{"compound": "Ni3TeO6", "space_group": "R3", "system": "Fe substituting for Ni (site 3 of 3), 1 in 12", "method": "mBJ", "net spin moment of the cell [μB]": 10.07, "largest spin moment on one atom [μB]": 3.850}
{"compound": "hafnium zirconium aluminum nitride Hf3ZrAl4N8", "space_group": "P-3m1, trigonal", "method": "DFT-PBEsol", "remark": "doubtful: it includes the strain energy of another functional's geometry", "energy of mixing from ZrAlN2 and HfAlN2 in the P-3m1 structure [meV/atom]": -1.210}
{"compound": "lithium aluminum oxide LiAlO2", "space_group": "P4_12_12, tetragonal", "system": "(001) slab, d_slab = 9.4 Å", "method": "HSE06@PBE", "ionization energy [eV]": 7.64}
{"compound": "Li8Ag4Bi3Sb", "space_group": "P-43m", "method": "DFT-PBEsol", "remark": "doubtful: the cell and its end members may not have kept one structure", "energy of mixing from Li2AgBi and Li2AgSb in the F-43m structure [meV/atom]": 1.605}
{"compound": "K6Au2Si5Ge3", "space_group": "Pm", "method": "PET-MAD-S 1.6 (machine-learned potential)", "formation energy [eV/atom]": -0.23}
{"compound": "Bi2Te2S", "space_group": "R3m", "method": "DFT (LDA)", "volume [Å³/atom]": 29.8, "experiment": "Bi2Te2S (R-3m): volume = 32.48 Å³/atom (diffraction)"}
{"compound": "Y2Sc3N5", "space_group": "I4/mmm", "system": "(110) surface, 4.7 Å film", "method": "DFT-PBEsol", "mean distance to the nearest neighbour [Å]": 2.165, "distance between the film's outermost nuclei [Å]": 2.378, "shortest distance between two atoms [Å]": 2.079}
{"compound": "indium gallium selenide InGaSe2", "space_group": "R3m, rhombohedral", "system": "two-dimensional structure, 2-layer-thick film", "method": "DFT (LDA)", "remark": "doubtful", "ionization energy [eV]": 5.82}
{"compound": "PbCaTi2O6", "space_group": "Pmm2", "system": "F substituting for O (site 2 of 4), 8.33% F", "method": "PBE+U", "remark": "doubtful: the cells may differ in a second way, such as a distortion that only some of them made, so their differences needn't come from the stated change", "theoretical widest gap near the Fermi level [eV]": 2.371}
{"compound": "C", "system": "P substituting for C in a sheet, 1 in 32", "method": "DFT (r2SCAN)", "lattice constant a [Å]": 2.471, "height between the outermost atoms [Å]": 1.250, "mean distance from the doped site to its 3 nearest neighbours [Å]": 1.746, "change in area per atom [%]": 1.083}
{"compound": "Zr2N", "space_group": "P42/mnm", "system": "(100) surface, 10.7 Å film", "method": "DFT-PBE", "density of states within about 0.2 eV of the Fermi level [states/eV per atom]": 0.886}
{"compound": "BP", "space_group": "I-4m2, tetragonal", "system": "neutral P antisite on the B site, (001) biaxial strain ε = +1.5%, 32-atom cell, B-rich limit", "method": "LAK", "remark": "doubtful: it includes the strain energy of another functional's geometry", "formation energy [eV]": 5.26}
{"compound": "Ti2Cl3I3", "space_group": "Pm, monoclinic", "method": "PBE+D3(BJ)", "mean distance from I to its 2 nearest neighbours [Å]": 2.779}
{"compound": "Ga5P3As2", "space_group": "Cm, monoclinic", "system": "neutral Ga-site vacancy (site 1 of 5), 30-atom supercell", "method": "PBEsol+D3(BJ)", "remark": "doubtful: the moment doesn't fit the electron count, so bands are partly filled on this k-mesh", "net spin moment of the cell [μB]": 0.541, "largest spin moment on one atom [μB]": 0.125}
{"compound": "MoSTe", "space_group": "R3m, rhombohedral", "system": "two-dimensional structure, 1-layer slab", "method": "WC", "remark": "doubtful", "ionization energy [eV]": 4.47}
{"compound": "zinc-blende InSb", "space_group": "F-43m", "method": "revPBE", "remark": "doubtful: it includes the strain energy of another functional's geometry", "formation energy [eV/atom]": -0.13, "experiment": "formation enthalpy = -30.5 kJ/mol"}
{"compound": "silver chromium telluride AgCrTe2", "space_group": "R3m, rhombohedral", "system": "neutral Te-site vacancy (4-fold site), 28-atom supercell, referenced to the pure elements", "method": "PET-OMat-S (machine-learned potential)", "formation energy [eV]": 2.44}
{"compound": "Ni-Cu-Au compound Ni2Cu3Au3", "space_group": "P2/m, monoclinic", "method": "DFT-PBEsol", "remark": "doubtful: the average over energy may be far from the value at the Fermi level itself, and can even change the other way", "density of states within about 0.4 eV of the Fermi level [states/eV per atom]": 0.604}
{"compound": "zirconium titanium niobium nitride Zr2TiNbN4", "space_group": "C2/m, monoclinic", "system": "(010) slab, d_slab = 4.7 Å", "method": "PET-MAD-S 1.6 (machine-learned potential)", "surface energy [J/m2]": 2.80}
{"compound": "titanium niobium nitride Ti2NbN3", "space_group": "I4/mmm, tetragonal", "system": "(001) slab, d_slab = 6.4 Å", "method": "DFT-PBE", "remark": "doubtful: it includes the strain energy of another functional's geometry", "surface energy [J/m2]": 1.30}
{"compound": "strontium magnesium iron hydride SrMg2FeH8", "space_group": "P-3m1, trigonal", "system": "(10-10) slab, d_slab = 7.8 Å", "method": "DFT-PBE", "remark": "doubtful", "distance between the film's outermost nuclei [Å]": 6.518, "shortest distance between two atoms [Å]": 1.573}
{"compound": "SnGe7C4", "space_group": "P3m1, trigonal", "method": "GFN1-xTB (tight binding)", "density of states within about 0.4 eV of the Fermi level [states/eV per atom]": 0.104}
{"compound": "gallium aluminum arsenide GaAlAs2", "space_group": "Cm, monoclinic", "system": "neutral As-site vacancy (site 2 of 6), 36-atom supercell, referenced to the pure elements", "method": "DFT-PBEsol", "formation energy [eV]": 3.53}
{"compound": "cadmium zinc oxide CdZnO2", "space_group": "P3m1, trigonal", "system": "(11-20) slab, d_slab = 10.1 Å", "method": "PBEsol0", "theoretical band gap [eV]": 2.71}